Computed values

formula; symmetry; system; functional; remark; result; expt.
Rb2LiIrBr6; P-3m1; -; DFT (r2SCAN); without LO-TO splitting; highest Γ-point phonon frequency 272 cm^-1; -
Ga2S3; Fddd; -; DFT (PBEsol); -; mean atomic volume 18.7 Å3/atom; Ga2S3 (Cc): volume = 21.34 Å³/atom (294 K, diffraction)
Co4Si4TaZr; Cmmm; (001) in-plane biaxial strain of -1.6%; PET-MAD-S 1.6 (machine-learned potential); without LO-TO splitting; highest Γ-point phonon frequency 576 cm^-1; -
4H-metallic silver; -; -2.4% [11-20] uniaxial strain; GFN1-xTB (tight binding); -; "E_strained − E_unstrained 1.477 meV/atom; stress along the uniaxial loading direction (positive for tension) -1.458 GPa"; -
Nb2Si6W; C222; -; optB88-vdW; -; density of states within about 0.2 eV of the Fermi energy 0.309 states/eV per atom; -
Al2B4N5Sb; R3; -; N12; doubtful; m_h* (harmonic average over directions) 1.518 mₑ; -
LaAl3; Pm-3m; -; MS2; doubtful; "density of states within about 0.2 eV of the Fermi energy 0.449 states/eV per atom; ⟨v_F⟩ 6.109 10⁵ m/s"; -
MoRu2; I4/mmm; -; TASK; -; "density of states within about 0.2 eV of the Fermi energy 1.179 states/eV per atom; ⟨v_F⟩ 4.626 10⁵ m/s"; -
B4Ir4LaLuN2; Cmmm; -; DFT-LDA; -; density of states within about 0.4 eV of the Fermi energy 0.191 states/eV per atom; -
Ba2H2S; P-3m1; pressure: 6 GPa; r²SCAN+D3(BJ); without LO-TO splitting; highest Γ-point phonon frequency 868 cm^-1; -
FeMn2Ti3; P4/mmm; (001) in-plane biaxial strain of +3%; DFT (r2SCAN); doubtful; net spin moment 0.53 μB/atom; -
HfSe8SnTa2; C2/m; -; rVV10; -; "density of states within about 0.4 eV of the Fermi energy 0.343 states/eV per atom; Hill-averaged shear modulus G_H 22.47 GPa; aggregate Young's modulus Y (VRH) 55.51 GPa; maximum phonon frequency at Γ (simulation cell) 206.1 cm^-1; Hill-averaged Poisson ratio 0.235"; -
InB3P3Sb; R3m; -; DFT (r2SCAN); -; E_form 0.10 eV/atom; -
Hf3Ir2Mo; Cmmm; -; PET-MAD-S 1.6 (machine-learned potential); -; B_0 181 GPa; -
Br6LuRb3; R-3; -; hybrid DFT (HSE06); -; calculated direct band gap 5.582 eV; -
IrTi; Pm-3m; -; MS-B86bl; doubtful: it includes the strain energy of another functional's geometry; E − E(Cmmm) 117.3 meV/atom; -
RuW; Pmma; -; vdW-DF2; -; mean atomic volume 16.0 Å3/atom; -
Al2CuPt4Zn; Cmmm; -; HSEsol; -; calculated E_g 0.00 eV; -
O6RuSr2Tl; Fm-3m; -; DFT (PBEsol); not the ground state; E_form -1.67 eV/atom; -
nickel diselenide; P-3m1; (0001) in-plane biaxial strain of -1.2%; r²SCAN+D3(BJ); -; mean atomic volume 17.8 Å3/atom; unstrained NiSe2 (Pa-3): volume = 17.65 Å³/atom (diffraction)
double perovskite La2NaO6Ta; -; +2% [100] uniaxial strain; DFT (r2SCAN); -; "a-axis lattice constant 5.806 Å; b lattice parameter 5.931 Å; c 9.910 Å; D_calc 6.864 g/cm³; nearest-neighbor distance averaged over all atoms 2.106 Å; min. La–1NN distance 2.386 Å"; -
NaBe4As3; R-3m; -; DFT (r2SCAN); -; calculated direct band gap 1.994 eV; -
zinc-blende MgSe; F-43m; -; hybrid DFT (HSE06); -; calculated E_g 3.63 eV; band gap = 4.05 eV (zinc blende, 300 K)
Al2B4As3P3; Cm; -; hybrid DFT (HSE06); -; E_form -0.17 eV/atom; -
BiS3Sc; R3c; +1.6% [1-100] uniaxial strain; GLLB-SC; -; calculated direct band gap 3.111 eV; -
AsB2Bi3In2; C2; -; SevenNet-0 (machine-learned potential); doubtful: it relaxed to a cell whose proportions differ from the given one's by over 8%; mean atomic volume 25.3 Å3/atom; -
In2PSb; R3m; -; DFT (PBEsol); -; "Hill-averaged shear modulus G_H 23.72 GPa; aggregate Young's modulus Y (VRH) 61.68 GPa; elastic stiffness c11 86.30 GPa; elastic stiffness c12 35.81 GPa; elastic stiffness c13 30.36 GPa; elastic stiffness c33 97.90 GPa"; -
CsO2Tl; R-3m; -; DFT-LDA; -; mean atomic volume 17.7 Å3/atom; -
AgSbSn; F-43m; -; PBEsol+D3(BJ); without LO-TO splitting; highest Γ-point phonon frequency 123 cm^-1; -
PbCrF6; R-3; on the lattice of PbMoF6; MGGAC; -; "density of states within about 0.2 eV of the Fermi energy 0.972 states/eV per atom; spin polarization near E_F 100 %; maximum local spin moment 2.047 Bohr magnetons"; -
Ca2GeP2Pd4Si; Amm2; -; DFT (PBEsol); -; lowest Γ-point phonon frequency excluding acoustic modes (imaginary reported as negative) 91.45 cm^-1; -
NbO10P2Sb; P4mm; -; r²SCAN+D3(BJ)-ATM; -; "average high-frequency dielectric constant 3.696; direction-averaged n(0) 1.923; optical birefringence (extraordinary minus ordinary) 0.015"; -